DFT results

[PBEsol] Ta3AlC (Cmcm, No. 63): calculated bandgap = 0.00 eV
[SOGGA] V5RhSi2 (P-4m2), on the lattice of V5RhGa2: density of states N(E) averaged over approximately E_F ± 0.2 eV = 0.741 states/eV per atom
[PET-MAD-S 1.6 (machine-learned potential)] Sr2Zn3Al5 (P-4m2): lowest optical phonon frequency at Γ (imaginary shown as negative) = 75.72 1/cm
[MS0] CaY2InS (P4/mmm, No. 123), constrained to the CaLa2InS lattice: density of states N(E) averaged over approximately E_F ± 0.2 eV = 0.561 states/eV per atom
[PET-MAD-S 1.6+D3(BJ) (machine-learned potential)] beta-cristobalite SiO2 (I-42d), +1% uniaxial strain along [110]: average lattice thermal conductivity at room temperature = 12.85 W/m-K, lattice contribution to the thermal conductivity normal to the c axis at room temperature = 13.55 W/m-K, lattice thermal conductivity parallel to c (300 K) = 11.44 W/m-K, mean phonon thermal conductivity κ_ph at room temperature, excluding phonon-isotope scattering = 12.87 W/m-K; vs expt.: unstrained SiO2 (P3221): thermal conductivity = 7.2 W/(m K) (in the basal plane, 295 K, lock-in micro-thermography); unstrained SiO2 (amorphous, fused silica): thermal conductivity = 1.4 W/(m K) (bulk); unstrained SiO2 (low quartz, P3121): thermal conductivity = 10 W/(m K) (single crystal, along c, 298 K)
[PBEsol] Mg2Si (Fm-3m), -1.2% uniaxial strain along [001] (remark: without LO-TO splitting): highest optical phonon frequency at Γ = 286 1/cm; vs expt.: unstrained Mg2Si (Fm-3m): highest zone-centre phonon = 267 cm⁻¹ (at 300 K)
[PBEsol] ordered Al0.5In0.5Te (P4/mmm, No. 123): calculated bandgap = 0.00 eV
[PBEsol] BaLaPd2Sb2 (P-3m1): calculated bandgap = 0.00 eV
[PBEsol] PdAuAgIn (I-4m2, No. 119): lowest optical phonon frequency at Γ (imaginary shown as negative) = 90.19 1/cm
[r2SCAN] CaMgSbH (P4/nmm): lowest optical phonon frequency at Γ (imaginary shown as negative) = 86.15 1/cm
[optPBE-vdW] Pt2CuGa (Cmmm, No. 65): volume per atom = 14.6 Å³/atom
[r2SCAN] VIr2Ni2 (C2/m, No. 12) (remark: without LO-TO splitting): highest optical phonon frequency at Γ = 233 1/cm
[MACE-MPA-0 (machine-learned potential)] TiSn3S5Se3 (R3m, No. 160): bulk modulus K = 32 GPa
[WC] MgPd2Zn (Cmmm): density of states N(E) averaged over approximately E_F ± 0.2 eV = 0.292 states/eV per atom, mean Fermi speed = 8.062 10⁵ m/s
[HSE06+D3(BJ)] Hf3Te2 (I4/mmm, No. 139), (001) in-plane biaxial strain of +1.5%: lowest optical phonon frequency at Γ (imaginary shown as negative) = 68.94 1/cm
[PBEsol] LaRhAu2 (I4/mmm, No. 139): volume per atom = 19.1 Å³/atom